Simulation summary

Compound & Space group & Case & Functional & Remark & Result & observed \\
\hline
pyrargyrite Ag3SbS3 & R3c & +1.2% biaxial strain in the (0001) plane & PET-OMat-S+D3(BJ) (machine-learned potential) & - & volume per atom 21.3 A^3/atom & unstrained Ag3SbS3 (R3c): volume = 21.91 Å³/atom (diffraction) \\
Mn-Rh-In compound MnRhIn2 & Fm-3m, No. 225 & at a pressure of 3 GPa & DFT-PBE & - & average DOS within approximately ±0.2 eV of the Fermi level 0.749 states/eV per atom; Fermi-surface average of vF 3.828 10⁵ m/s; spin polarization P close to the Fermi level -43.97 %; largest single-site spin moment (m_max) 3.581 μB & - \\
scandium thiophosphate (ScPS4) & I-4, No. 82 & - & DFT-r2SCAN & - & volume per atom 24.2 A^3/atom & - \\
fluorite-type LaH2 & Fm-3m & - & DFT-PBEsol & - & lattice parameter a 5.595 angstrom; ρ 5.343 g/cm3; mean nearest-neighbour (NN) spacing 2.423 angstrom; smallest first-neighbour distance of hydrogen 2.423 angstrom; maximum first-shell bond length around hydrogen 2.423 angstrom & a = 5.669 Å (X-ray powder camera), density = 5.14 g/cm³ (fcc) \\
osmium germanide (OsGe) & P213, No. 198 & biaxially strained by +1.6% in the (111) plane & DFT-PBE & - & volume per atom 15.5 A^3/atom & - \\
cobalt nickel silicide (Co3NiSi8) & C2/m, No. 12 & biaxially strained by +2.4% in the (100) plane & DFT-PBE & doubtful & strain energy per atom 14.43 meV atom⁻¹ & - \\
Mg2SiO4 & Fd-3m & +1% uniaxial strain along [001] & DFT-PBEsol & - & volume per atom 9.5 A^3/atom & unstrained Mg2SiO4 (Fd-3m): volume = 9.36 Å³/atom (diffraction) \\
AuBa2SbSe4 & Pmmm, No. 47 & - & DFT-r2SCAN & - & formation energy from the elements -1.05 eV/atom & - \\
BrINbO & - & sheet, in-plane strain: +1.5%, biaxial & HSE06@PBE & - & theoretical band-gap energy 1.89 eV & - \\
ordered Ge2.5Si0.5N4 & F-43m, No. 216 & +1% uniaxial strain parallel to [001] & DFT (LDA) & - & average electron effective mass 0.37 m_0 & - \\
Co2Si-type dinickel germanide & - & +2.25% [010]/[001] shear strain & DFT-PBE & - & strain energy per atom 0.626 meV atom⁻¹; τ 0.792 GPa & - \\
CN3Ta2Ti2 & Pmm2, No. 25 & at the lattice parameters of Hf2Ti2CN3 & DFT-PBE & - & average DOS within approximately ±0.2 eV of the Fermi level 0.433 states/eV per atom & - \\
cobalt nickel silicide (CoNi3Si8) & Pm-3m, No. 221 & - & DFT-PBE & - & formation energy from the elements -0.37 eV/atom & - \\
RhNiAl2 & P4/mmm & - & DFT-PBE & - & formation energy from the elements -0.85 eV/atom & - \\
CaMgH4 & P21/m & -1.5% biaxial strain in the (010) plane & DFT (LDA) & doubtful: it relaxed to a cell whose proportions differ from the given one's by over 8% & volume per atom 9.7 A^3/atom & - \\
Li-Rh-Al compound LiRhAl2 & Fm-3m, No. 225 & - & optB88-vdW & - & volume per atom 13.7 A^3/atom & volume = 13.35 Å³/atom (diffraction) \\
sodium manganese silver oxide (Na2Mn6AgO12) & P-3, No. 147 & - & PBE+U & - & formation energy from the elements -1.81 eV/atom & - \\
Ni4AgAuSn2 & P4/mmm & - & DFT-PBEsol & - & average DOS within approximately ±0.2 eV of the Fermi level 0.561 states/eV per atom & - \\
strontium yttrium cobalt oxide (SrYCoO4) & Cmcm, No. 63 & Amm2 configuration, 78% heteroatomic pairs & MACE-MPA-0 (machine-learned potential) & - & volume per atom 12.6 A^3/atom & - \\
NiPt & R-3m & - & DFT-r2SCAN & - & average DOS within approximately ±0.2 eV of the Fermi level 0.657 states/eV per atom; Fermi-surface average of vF 5.460 10⁵ m/s; spin polarization P close to the Fermi level -48.88 %; largest single-site spin moment (m_max) 0.924 μB & Ni0.5Pt0.5 (alloy, Fm-3m): ordered moment = 0.28 μB (for Ni, magnetic diffuse neutron scattering) \\
titanium nickel silicide (Ti3NiSi4) & Pmc21, No. 26 & biaxially strained by -1% in the (001) plane & DFT-PBE & - & average DOS within approximately ±0.4 eV of the Fermi level 0.540 states/eV per atom; strain energy per atom 1.719 meV atom⁻¹; ⟨σ∥⟩ (tension positive) -1.946 GPa & - \\
ordered K1.5Li1.5P0.5As0.5 & R3m, No. 160 & biaxially strained by +0.8% in the (0001) plane & DFT-PBEsol & - & lattice parameter a 5.903 angstrom; cell parameter along the c axis 21.58 angstrom; ρ 1.866 g/cm3; mean nearest-neighbour (NN) spacing 2.773 angstrom; smallest first-neighbour distance of potassium 3.216 angstrom; maximum first-shell bond length around potassium 4.007 angstrom & - \\
BiSScTe2 & - & sheet, in-plane strain: +1%, biaxial & WC & - & theoretical band-gap energy 0.84 eV & - \\
HgOSiSn & R3m, No. 160 & - & DFT-r2SCAN & - & volume per atom 23.1 A^3/atom & - \\
AgF2HLi2 & P-3m1, No. 164 & biaxially strained by +1.5% in the (0001) plane & PET-MAD-S 1.6 (machine-learned potential) & - & volume per atom 10.3 A^3/atom & - \\
lithium copper arsenide (Li2CuAs) & Fm-3m, No. 225 & at the lattice parameters of Li2CuSb & WC & - & average DOS within approximately ±0.2 eV of the Fermi level 0.341 states/eV per atom; Fermi-surface average of vF 5.354 10⁵ m/s & - \\
MoNi4 & I4/m & - & DFT-PBEsol & - & volume per atom 11.2 A^3/atom & volume = 11.66 Å³/atom (diffraction) \\
YScSi2O7 & C2/c & C2 order with 33% unlike pairs & DFT-r2SCAN & doubtful: it includes the strain energy of another functional's geometry & energy measured from that of the C2 ordering with an unlike-pair fraction of 100% 19.93 meV atom⁻¹ & - \\
ordered In0.75Ga0.25Se0.75S0.25 & P3m1, No. 156 & biaxially strained by -1.5% in the (0001) plane & PBE+D3(BJ) & - & theoretical band-gap energy 0.76 eV & - \\
iron indium fluoride (FeInF5) & Cmcm, No. 63 & - & PBE+U & - & largest single-site spin moment (m_max) 3.790 μB & - \\
BrCl2Sb3Zn6 & P31m, No. 157 & - & r2SCAN+D3(BJ) & - & average DOS within approximately ±0.4 eV of the Fermi level 0.135 states/eV per atom & - \\
yttrium lutetium scandium oxide (Y2LuScO6) & R3, No. 146 & R3 configuration, 54% heteroatomic pairs & DFT-PBE & - & theoretical band-gap energy 4.59 eV & - \\